Calculations on AlP (aluminium phosphide) in No. 194 with optB88-vdW yield a calculated band gap Eg of 0.90 eV. Experimentally, AlP (F-43m) has a band gap of 2.42 eV (298 K).

With Stillinger-Weber (force field), we obtain for Cd4ZnS3Se2 in R3m (+1.6% biaxial strain in the (0001) plane) a total energy per atom referenced to zero strain of 5.290 meV/atom and a mean biaxial stress (tension positive) of 2.091 GPa.

With DFT-LDA, we obtain for Al2GaB2As5 in No. 44 (uniaxial [100] strain of -3%) an atomic volume of 18.0 Å³ per atom.

With DFT (PBE), we obtain for Zr3TiO8 in No. 139 (P = 6 GPa) an atomic volume of 10.5 Å³ per atom.

Calculations on ZrTi2VN4 in No. 10 ((010) in-plane biaxial strain of -1%) with DFT (PBEsol) yield an atomic volume of 9.7 Å³ per atom.

Calculations on cubic MgAgF3 with revPBE yield a calculated lowest direct band-gap energy E_dir of 2.844 eV.

With r2SCAN+rVV10, we obtain for In4P2AsSb in Pmm2 (+2.25% uniaxial strain along [010]) a calculated band gap Eg of 0.17 eV.

Calculations on L12 Pt3Ti ((110) in-plane biaxial strain of +1%) with DFT-LDA (remark: doubtful: the k-mesh, or the interpolation on it, may be too coarse) yield a density of states within about 0.2 eV of the Fermi energy of 0.368 states/eV per atom.

With DFT (PBEsol), we obtain for Cu10LaNa in No. 191 a density of states within about 0.4 eV of the Fermi energy of 0.416 states/eV per atom.

With MACE-MPA-0 (machine-learned potential), we obtain for TaSiC2 in No. 6 ((001) in-plane biaxial strain of +1%) a total energy per atom referenced to zero strain of 2.196 meV/atom and a mean biaxial stress (tension positive) of 2.825 GPa.

Calculations on CrTaTe4 in P2/m (+2% uniaxial strain along [010]) with rev-vdW-DF2 yield a net magnetization of 0.43 μB/atom.

With WC, we obtain for NbTiN2 in No. 187 a net magnetization of 0.00 μB/atom.

Calculations on niningerite (magnesium sulphide) ((001) in-plane biaxial strain of +3%) with DFT (PBE) yield a lowest optical phonon frequency at Γ (imaginary shown as negative) of 153.8 1/cm, a one-third of the trace of the high-frequency dielectric tensor of 5.381, a zero-frequency electronic refractive index (directional average) of 2.320 and a birefringence Δn (ne − no) of -0.026. When unstrained MgS (Fm-3m) is measured, the refractive index is 2.271 (at 589 nm, 298 K). When unstrained MgS (rock-salt, Fm-3m) is measured, the electronic permittivity is 5.11.

Calculations on ScInGaAlO6 in R3 with GW (G₀W₀@PBE) yield a calculated lowest direct band-gap energy E_dir of 4.809 eV.

Calculations on Nb3SrBa2O9 in No. 164 with DFT (PBE) yield an atomic volume of 13.9 Å³ per atom.

With r2SCAN meta-GGA, we obtain for MnAgSi in No. 216 an atomic volume of 18.0 Å³ per atom.

With SevenNet-l3i5 (machine-learned potential), we obtain for ZrS in P4/nmm (-0.75% biaxial strain in the (001) plane) a total energy per atom referenced to zero strain of 1.579 meV/atom and a mean biaxial stress (tension positive) of -1.966 GPa.

Calculations on SnGe in No. 69 with SCAN yield a density of states within about 0.2 eV of the Fermi energy of 0.370 states/eV per atom and an average electron speed at the Fermi level of 9.277 10⁵ m/s.

With PET-MAD-S 1.6 (machine-learned potential), we obtain for PbLaLiP2 in No. 47 an atomic volume of 22.1 Å³ per atom.

With r2SCAN meta-GGA, we obtain for Pb6SeTe5 in No. 164 (uniaxial [11-20] strain of -1%) an electron band mass of 0.15 m_e.

Calculations on tetragonal hafnia with DFT (PBEsol) yield a GH of 69.64 GPa, an isotropic Young's modulus in the Voigt–Reuss–Hill (VRH) scheme of 187.3 GPa, a C11 of 387.8 GPa, a C12 of 239.7 GPa and a C13 of 73.08 GPa. In the lab, HfO2 (P21/c) shows a shear modulus of 109.2 GPa (powder, sonic resonance at room temperature). In the lab, HfO2 (monoclinic, P21/c) shows a Young's modulus of 246 GPa (ceramic, 298 K).

Calculations on TiHfS4 in No. 65 (cell parameters taken from HfTiSe4) with r2SCAN meta-GGA yield a calculated lowest direct band-gap energy E_dir of 0.482 eV.

With MS2, we obtain for ScIn2AlN4 in P4mm a hole effective mass (harmonic mean over directions) of 0.645 m_e.

Calculations on GeSe2O6 in No. 14 with r2SCAN meta-GGA yield a calculated band gap Eg of 4.68 eV. When it is measured, the band gap is 5.27 eV (powder, optical diffuse reflectance).

Calculations on Ru2PbSrO6 in No. 121 ((110) plane strained biaxially by +1%, remaining dimensions unchanged) with optB88-vdW yield a density of states within about 0.2 eV of the Fermi energy of 0.571 states/eV per atom, a DOS spin polarization near EF of -23.70 % and a maximum spin magnetic moment on a single atom of 0.987 μB.

With CHGNet 0.3.0+D3(BJ) (machine-learned potential), we obtain for 1T-hafnium diselenide a lowest optical phonon frequency at Γ (imaginary shown as negative) of 88.65 1/cm.

Calculations on InSc2YN4 in No. 10 (uniaxial [001] strain of +1%) with DFT (PBE) yield a lowest optical phonon frequency at Γ (imaginary shown as negative) of 108.8 1/cm.

Calculations on chalcopyrite silver aluminium selenide with DFT (PBEsol) yield an atomic volume of 24.1 Å³ per atom. Experiment gives it a volume of 23.83 Å³/atom (diffraction).

Calculations on NiAs-type molybdenum mononitride in No. 194 ((0001) in-plane biaxial strain of +1%) with DFT (PBEsol) yield an εzz (z normal to the (0001) plane) of -0.600 %.

Calculations on wurtzite mercuric telluride with MACE-MPA-0 (machine-learned potential) yield a bulk modulus K of 35 GPa. In experiments on HgTe (zincblende, F-43m), the bulk modulus is 44 GPa.

With DFT (PBE), we obtain for Ti2Zr3Hf3O16 in No. 5 a d_min(Ti–first shell) of 1.843 Å and a longest Ti–neighbour distance in the first coordination sphere of 1.919 Å.

Calculations on Na4SnO4 (sodium orthostannate) in No. 2 (uniaxial [001] strain of +2%) with PBE0@PBE yield a calculated band gap Eg of 4.36 eV.